| crystal | symmetry | case | method | remark | result | measured |
|---|---|---|---|---|---|---|
| CdAt2 | R-3m | - | rVV10 | - | volume 40 Å3/atom | - |
| Ga2GeTe | I-42d | +1% biaxial strain in the (001) plane | DFT-PBEsol | - | strain energy per atom 1.342 meV per atom; average in-plane normal stress (+ tensile, − compressive) 0.807 GPa | - |
| orthorhombic NbNi₂ | No. 63 | +1.6% (001) biaxial strain | DFT-PBEsol | - | mean density of states in a window of roughly ±0.2 eV centred on EF 0.950 states/eV per atom; average in-plane normal stress (+ tensile, − compressive) 3.698 GPa | - |
| rhombohedral F₆GaLa | No. 148 | - | DFT-PBEsol | - | formation enthalpy -3.4 eV atom⁻¹ | - |
| Sb2S2Se | R-3m | - | rVV10 | without LO-TO splitting | highest phonon wavenumber at q = 0 (without LO–TO splitting) 258 cm^-1 | - |
| SnHg2TeSSe | P21 | - | DFT-r2SCAN | - | minimum optical phonon frequency ω_min at the Γ point (imaginary modes negative) 23.75 cm^-1; direction-averaged optical dielectric constant 7.785; zero-frequency electronic refractive index (directional average) 2.790 | - |
| orthorhombic Ag₃LaSi₂ | No. 65 | - | SOGGA | - | formation enthalpy -0.3 eV atom⁻¹ | - |
| tetragonal CaRh₂SiZn | No. 107 | under 5 GPa | rMS-RPBEl | - | mean density of states in a window of roughly ±0.2 eV centred on EF 0.204 states/eV per atom | - |
| trigonal AlAsGa₃N₃ | No. 156 | - | DFT-HSE06 | - | volume 14 Å3/atom | - |
| tetragonal CsH₂KPd | No. 107 | - | WC | - | computed bandgap energy 1.1 eV | - |
| triclinic As₂S₃SeSr | No. 1 | - | PET-OMAD-S (machine-learned potential) | - | VRH shear modulus G 6.32 GPa; Hill-averaged Young's modulus 16.55 GPa; highest Γ-point phonon frequency of the simulation cell 394.0 cm^-1; mixing enthalpy with respect to P1 SrAs₂S₄ and P1 SrAs₂Se₄ 0.266 meV per atom; ν_VRH 0.309; longitudinal sound speed in the polycrystalline material 2.485 km/s | - |
| stannite Cu₂GeHgS₄ | No. 121 | -2.25% axial strain along [110] at fixed cross-section | DFT-PBEsol | without LO-TO splitting | highest phonon wavenumber at q = 0 (without LO–TO splitting) 381 cm^-1 | - |
| monoclinic Ag₂KSSbSe₃ | No. 8 | - | DFT-PBEsol | - | minimum optical phonon frequency ω_min at the Γ point (imaginary modes negative) 28.70 cm^-1 | - |
| Zr4CN | Cmmm | -2% biaxial strain in the (010) plane | DFT-r2SCAN | without LO-TO splitting | highest phonon wavenumber at q = 0 (without LO–TO splitting) 603 cm^-1 | - |
| tetragonal MgS₃Zn₂ | No. 119 | under +1.5% shear between [001] and [110] | DFT-PBEsol | - | computed min. direct gap 2.352 eV | - |
| hexagonal AlMg₃Sc₃Zn₂ | No. 189 | - | DFT-r2SCAN | - | ρ_calc 3.362 g/cm3; average nearest-neighbour interatomic distance 2.843 Å; lattice parameter a 7.767 Å; length of lattice vector c 3.455 Å; Sc-site bond length averaged over the 11 nearest neighbours 3.081 Å | - |
| MnCo2Sn | Fm-3m | +1.12% shear strain between [110] and [001] | PET-OMat-S (machine-learned potential) | - | minimum optical phonon frequency ω_min at the Γ point (imaginary modes negative) 200.8 cm^-1 | - |
| ScGe2GaSeS4 | Cm | on the lattice of ScGe2SbSeS4 | DFT (LDA) | - | computed bandgap energy 0.2 eV | - |
| trigonal CaCrF₆In | No. 149 | at the lattice parameters of CaInVF₆ | DFT-PBEsol | without LO-TO splitting | highest phonon wavenumber at q = 0 (without LO–TO splitting) 492 cm^-1 | - |
| orthorhombic InPt₂Zn | No. 25 | - | DFT-r2SCAN | - | minimum optical phonon frequency ω_min at the Γ point (imaginary modes negative) 44.11 cm^-1 | - |
| cubic CoGaRuTi | No. 216 | under 8 GPa | DFT (LDA) | - | minimum optical phonon frequency ω_min at the Γ point (imaginary modes negative) 253.6 cm^-1 | - |
| trigonal BaSi2 | P-3m1 | - | DFT-PBEsol | - | volume 24 Å3/atom | volume 25.20 Å³/atom (diffraction) |
| Ba2F5 | Ibam | - | DFT-PBEsol | - | computed bandgap energy 0.0 eV | - |
| monoclinic O₄SbSc | No. 14 | - | DFT (LDA) | doubtful: it includes the strain energy of another functional's geometry | formation enthalpy -2.7 eV atom⁻¹ | - |
| cubic CoMn | No. 221 | - | DFT-r2SCAN | without LO-TO splitting | highest phonon wavenumber at q = 0 (without LO–TO splitting) 279 cm^-1 | - |
| cubic Ba₂ScSr | No. 216 | - | MACE-MPA-0 (machine-learned potential) | - | volume 47 Å3/atom | - |
| monoclinic ordered AsSeBr₀.₇₅Cl₀.₂₅ | No. 8 | - | r²SCAN+D3(BJ) | - | computed min. direct gap 1.355 eV | - |
| monoclinic ordered Mg₁.₅Zn₀.₅SiO₄ | No. 8 | +1% strain applied along the [001] axis | DFT-r2SCAN | - | minimum optical phonon frequency ω_min at the Γ point (imaginary modes negative) 80.51 cm^-1 | - |
| tetragonal Ca₂Sb | No. 129 | - | DFT-PBEsol | doubtful | ρph(300 K) in the ab plane 124.7 μΩ·cm; phonon-limited resistivity along the c axis at room temperature 262.1 μΩ·cm; total EPC strength λ 0.660; mean free path of electrons at room temperature 2.234 nm | - |
| trigonal Pt₂S₂Se₄Ti | No. 156 | -1% (0001) biaxial strain | r²SCAN+D3(BJ) | - | volume 21 Å3/atom | - |
| Ag4CuGaAs | P4/mmm | on the lattice of Pd4CuGaAs | r²SCAN-L | - | mean density of states in a window of roughly ±0.2 eV centred on EF 0.308 states/eV per atom | - |
| tetragonal PRuSr | No. 129 | - | DFT-HSE06 | doubtful: it includes the strain energy of another functional's geometry | formation enthalpy -1.0 eV atom⁻¹ | - |